Computed values

r²SCAN predicts that Mg2Cd3Te5 (I-4m2) has a calculated energy band gap of 1.81 eV. Experiment gives Cd0.6Mg0.4Te (alloy, F-43m) a band gap of 2.35 eV (film, 5 K).
PBEsol+DMFT predicts that GaMn$_2$Ta (Fm-3m) has a calculated energy band gap of 0.00 eV.
HSE06+D3 gives CClF3 (Cmc21) (at 6 GPa) a calculated energy band gap of 8.77 eV.
r²SCAN gives AuIr$_5$ (Cmmm) a calculated energy band gap of 0.00 eV.
HISS predicts that PbHg2SeTe2 (I4/mmm) has a calculated energy band gap of 0.00 eV.
DFT-LDA gives C$_{14}$H$_{10}$Br$_2$ (P2$_1$/c) (under 0.5 GPa) a calculated energy band gap of 3.31 eV.
GGA-PBEsol gives Ca$_3$SO$_6$ (R-3) (with the lattice vectors of Ca$_3$SeO$_6$) a calculated energy band gap of 3.34 eV.
HSE predicts that PtP (R-3m) (biaxially strained by -4.5% in the (0001) plane) has a calculated energy band gap of 0.00 eV.
GGA-PBEsol predicts that lead nickelate (PbNiO$_3$) (Pm-3m) has a calculated energy band gap of 0.00 eV.
BLYP gives perovskite-type cadmium metagermanate a calculated energy band gap of 1.06 eV.
HSE predicts that PbAu$_2$ (Fm-3m) has a calculated energy band gap of 0.00 eV. Experimentally, PbAu2 (Fd-3m) has a band gap of 0 eV (a metal, no gap).
GGA-PBEsol predicts that ordered Mg$_{0.4}$Cd$_{0.2}$Zn$_{0.4}$S (I-4m2) has a calculated energy band gap of 2.18 eV.
HSE12s gives magnesium boron nitride (Mg$_3$BN$_3$) (P4/mmm) (biaxially strained by -2% in the (001) plane) a calculated energy band gap of 1.61 eV.
HISS gives CuMo$_2$Al$_3$ (P4/mmm) (with the lattice vectors of Ti$_3$Mo$_2$Cu) a calculated energy band gap of 0.00 eV.
DFT-LDA predicts that germanium-IV has a calculated energy band gap of 0.00 eV.
HSE06+D3(BJ) predicts that V$_3$HfS$_5$Te$_3$ (P3m1) has a calculated energy band gap of 0.00 eV.